[r²SCAN+rVV10, from the optical spectrum] 6R-tantalum disulfide: ω_p,intra = 3.14 eV [experiment: TaS2 (P63/mmc): plasma energy = 2.98 eV (roughly, in the basal plane, from the integrated optical conductivity, on a single crystal)]
[r²SCAN, from the optical spectrum] 4H(a)-tantalum diselenide: ω_p,intra = 2.81 eV [experiment: TaSe2 (P63/mmc): plasma energy = 0.746 eV (along c, from the spectral weight below 2,000 cm⁻¹, by infrared reflectivity, on a single crystal)]
[r²SCAN, from the optical spectrum] SrCaNi2H6 [P4/mmm]: ω_p,intra = 4.98 eV
[r²SCAN, from the optical spectrum] Hf4V3C3Cl7F [P3m1], wavelength: 555, thickness: 200: ω_p,intra = 2.09 eV
[r²SCAN, from the optical spectrum] Y4P2S [R-3m]: ω_p,intra = 2.76 eV
[r²SCAN, from the optical spectrum] Sc17Ti18N36 [I-4m2], wavelength: 633, thickness: 10: ω_p,intra = 3.44 eV
[r²SCAN, from the optical spectrum] RaNbO3 [P63/mmc]: ω_p,intra = 2.09 eV
[r²SCAN, from the optical spectrum] TiNb3O8 [P-4m2]: ω_p,intra = 1.99 eV
[r²SCAN, from the optical spectrum] Na4SrPd [Cmcm]: ω_p,intra = 3.98 eV
[r²SCAN+rVV10, from the optical spectrum] SrY3Te3I2 [P3m1]: ω_p,intra = 3.27 eV
[r²SCAN, from the optical spectrum] Ti10O13N3 [Cm]: ω_p,intra = 2.77 eV
[r²SCAN+rVV10, from the optical spectrum] La4BiSe3 [Pm-3m]: ω_p,intra = 4.26 eV
[r²SCAN+rVV10, from the optical spectrum] MnHf4S8 [F-43m], wavelength: 555, thickness: 200: ω_p,intra = 2.74 eV
[r²SCAN+rVV10, from the optical spectrum] BaMgSnBi [I4/mmm]: ω_p,intra = 3.92 eV
[r²SCAN, from the optical spectrum] CaY5P2S4 [C2/m]: ω_p,intra = 4.60 eV
[r²SCAN, from the optical spectrum] Ca2Th4P5 [R-3m]: ω_p,intra = 3.16 eV